First-principles data

crystal; symmetry; case; measured; functional; computed band-gap energy [eV]
PbSnI6; -; isolated sheet; -; GLLB-SC; 1.69
ferric titanate (Fe2TiO5); Cmc21; +3% [100] uniaxial strain; unstrained Fe2TiO5 (Cmcm): band gap = 2.1 eV; PBE; 0.41
Li2PbMgP2O8; P-3; +1.6% [11-20] uniaxial strain; -; HSE06@PBE; 6.38
GeBi2SeTe3; -; isolated sheet; -; rSCAN; 0.28
WRuO4; Cmmm; +1% (010) biaxial strain; -; PBE; 0.00
Ta2WCo9; R3m; +1.5% [0001] uniaxial strain; -; WC; 0.00
HfNCl; R-3m; -; band gap = 3.5 eV (β, indirect, approximate); LDA; 2.11
InGaSe2; P-6m2; -; -; HSE06; 1.25
HfZrCl8; P2; under +0.75% shear between [100] and [010]; -; HSE06@PBE; 5.21
Ga4TeSe3; P3m1; -2% (0001) biaxial strain; -; PBE0@PBE; 1.90
aluminum nitride (AlN); F-43m; -; band gap = 5.34 eV (zincblende); HSE06; 4.57
HgZn3Se2Te2; P3m1; +3% biaxial strain in the (0001) plane; -; HSE06+D3(BJ); 0.54
GaAl2BN4; Pm; -; -; mBJ; 4.11
ScIn2P2Bi; P-6m2; -; -; LDA; 0.00
NbW; P21/m; -; -; RPBE; 0.00
Hf3Si3As8; Imm2; -; -; PW91; 0.00
Lu3InN4; C2/m; C2/m configuration, 42% heteroatomic pairs; -; r²SCAN+rVV10; 1.22
MgPbSSe; R3m; -2.4% biaxial strain in the (11-20) plane; -; GW (G0W0@PBE); 1.22
Fe5CuSe6; R-3; at the lattice parameters of Mn5CuSe6; -; PBE; 0.00
Ti3CN2; C2/c; -; -; PBEsol; 0.00
WTe2; Pmn21; +2% uniaxial strain along [010]; WTe2 (1T' monolayer, Pmn21): band gap = 0.06 eV (monolayer, film, ARPES); r²SCAN+rVV10; 0.00
rock-salt sodium chloride; Fm-3m; -3% [111] uniaxial strain; unstrained NaCl (Fm-3m): band gap = 9.0 eV (approximate, optical absorption); PBEsol; 4.96
B20 cobalt monosilicide; P213; at the lattice parameters of CoGe; -; RPBE; 0.00
Pb3Ti2SnO9; P4/mmm; -; -; HSEsol; 2.90
Sc2In3GaN6; Cm; -; -; PBE; 0.67
LaTiO2S; P4/mmm; -; -; r²SCAN+rVV10; 0.00
1T-HfSe2; P-3m1; -; band gap = 1.13 eV (n-type); optB88-vdW; 0.47
cotunnite (PbCl2); Pnma; +1.5% biaxial strain in the (010) plane; unstrained PbCl2 (orthorhombic, Pnma): band gap = 4.86 eV (5 K, from n=1 and n=2 excitons, assumed hydrogenic, exciton series); PBE; 3.75
Ba2TiSnO6; Fm-3m; +2.4% biaxial strain in (001), no Poisson relaxation; -; r²SCANh; 3.81
NaBiZrTiO6; Cm; -; -; PBE; 3.13
cubic perovskite strontium stannate; -; -; SrSnO3 (Pnma): optical gap = 4.1 eV (roughly, an indirect gap, at an unstated temperature); GW (G0W0@PBE); 2.38
Ti2NbCo8Cu; Pmm2; -2% (001) biaxial strain; -; LDA; 0.00